Al₄C₃ (aluminium carbide) (C2/m), +1.2% biaxial strain in the (11-20) plane | DFT-PBE | lattice constant a: 5.879 angstrom | b lattice parameter: 3.340 angstrom | cell length c: 8.698 angstrom
K (potassium metal) (Im-3m), (111) facet, 12.0 Å thick film | DFT-PBEsol | average nearest-neighbor distance: 4.387 angstrom | separation of the film's two opposite outermost atomic planes: 10.32 angstrom | shortest interatomic distance: 4.384 angstrom
(001) cubic palladium diselenide surface, 12.4 Å thick film | optB86b-vdW | work function: 5.1 eV [observed: PdSe2 (puckered pentagonal layered, Pbca): work function 4.88 eV (film, 20 layers, Kelvin probe force microscopy)]
ordered Ge₀.₈₇₅Si₀.₁₂₅ (P3m1), Si-site Mn (Mn_Si), substituted fraction x = 1/4 | PET-OMat-S (machine-learned potential) | ΔE_sub: 1.6 eV
O3-NaScO₂, Sc-site Pb (Pb_Sc), substituted fraction x = 1/7 | DFT (LDA) | cell spin magnetic moment: 0.926 μ_B | maximum local spin moment: 0.211 μ_B
ordered W₀.₅Mo₀.₅Te₂ (P-6m2), Te-site I (I_Te) (next to 3 W), +1% biaxial strain in the (0001) plane, 1/16 doping | rev-vdW-DF2 | lattice constant a: 3.571 angstrom | cell length c: 14.16 angstrom | average distance from the dopant site to its 3 nearest neighbors: 2.766 angstrom | change in cell volume per atom: 1.166 %
ScAlCTe (R3m), neutral Sc vacancy (V_Sc), supercell of 28 atoms | DFT-PBEsol | cell spin magnetic moment: 3 μ_B | maximum local spin moment: 0.174 μ_B
Si2GeN4 (P21/m), (010) surface, 7.4 Å film | PBE0@PBE | E_vac − E_VBM: 7.0 eV